## Sn2HfBa3O9 [No. 123], -1% [110] uniaxial strain
HSE06@PBE results
calculated VBM–CBM gap: 3.30 eV

## GeSi2 [No. 119]
DFT (PBE) results
remark: without LO-TO splitting
ω_max(Γ): 468 1/cm

## YHO2 [No. 62]
MACE-MPA-0 (machine-learned potential) results
ΔHf: -2.78 eV per atom

## Ti2VHfO8 [No. 35], +0.5% biaxial strain parallel to (100)
DFT (PBEsol) results
calculated VBM–CBM gap: 0.00 eV

## ordered Bi2S1.5Se1.5, isolated sheet
TPSS results
calculated VBM–CBM gap: 1.35 eV

## 1T-HfS2 [P-3m1], -0.8% biaxial strain in the (0001) plane
PBE+D3(BJ) results
energy relative to the unstrained structure: 1.614 meV/atom
mean in-plane normal stress in the tension-positive convention: -1.412 GPa

## B2 NiAl [Pm-3m], -1.5% biaxial strain in the (001) plane
revPBE results
volume per atom: 12.2 Å3/atom
lab value: unstrained NiAl (Pm-3m): volume = 11.96 Å³/atom (diffraction)

## Si [No. 12]
PET-OMat-S (machine-learned potential) results
θD from the mean sound velocity: 578.2 K
lab value: Si (phase not stated): Debye temperature = 645 K (listed as high-temperature value)

## zinc-blende HgSe
PBE0 results
calculated minimum direct band gap: 0.530 eV
lab value: band gap = 0.0 eV (zero-gap material)

## WN [No. 186]
DFT (r2SCAN) results
remark: doubtful
average Fermi velocity: 4.116 10⁵ m/s

## ZnO [No. 123], -3% biaxial strain parallel to (001)
hybrid DFT (HSE06) results
calculated VBM–CBM gap: 1.34 eV
lab value: unstrained ZnO (hexagonal): band gap = 3.2 eV (300 K, direct)

## BeY3PS4 [P-43m], -4.5% biaxial strain in the (001) plane, other dimensions held
PBE0@PBE results
calculated minimum direct band gap: 3.110 eV

## 4H-SiC [P63mc], +1% uniaxial strain along [0001]
DFT (PBE) results
mean strain normal to the load axis: -0.083 %

## TaAlPb2O6 [No. 123], +0.5% biaxial strain parallel to (001)
DFT (r2SCAN) results
remark: doubtful
electron effective mass m*: 0.45 m_e

## Cu3NaO2 [No. 166]
SevenNet-0 (machine-learned potential) results
volume per atom: 14.7 Å3/atom

## SnWSe2Te2 [No. 156]
rVV10 results
density of states within about 0.2 eV of the Fermi energy: 0.375 states/eV per atom

## 2H beta-GaSe
HSE06@PBE results
calculated VBM–CBM gap: 1.72 eV
lab value: band gap = 2.0 eV

## ordered ZnS0.25Se0.25Te0.5 [No. 156]
MACE-MPA-0 (machine-learned potential) results
isotropic shear modulus μ (Hill approximation): 20.35 GPa
E_Hill: 53.53 GPa
C11: 74.51 GPa
C12: 37.66 GPa
C13: 27.89 GPa
C33: 100.1 GPa

## GaSc2YN4 [No. 160]
PET-MAD-S 1.6 (machine-learned potential) results
isotropic shear modulus μ (Hill approximation): 105.8 GPa
E_Hill: 267.5 GPa
C11: 362.8 GPa
C12: 124.1 GPa
C13: 83.97 GPa
C33: 389.5 GPa

## LiF [No. 225]
rSCAN results
volume per atom: 7.8 Å3/atom
lab value: volume = 8.17 Å³/atom (diffraction)

## ordered Ge0.1Si0.9 [No. 160]
DFT (LDA) results
remark: without LO-TO splitting
ω_max(Γ): 506 1/cm

## SnSi2 [No. 139], under 3 GPa
PW91 results
density of states within about 0.2 eV of the Fermi energy: 0.443 states/eV per atom
average Fermi velocity: 12.95 10⁵ m/s

## ordered Sn1.5Ge0.5SiN4 [No. 44]
PET-OMAD-S (machine-learned potential) results
volume per atom: 11.0 Å3/atom

## Cr2BiNa3O6 [No. 12]
PBE+U results
maximum site-projected spin moment: 2.970 μB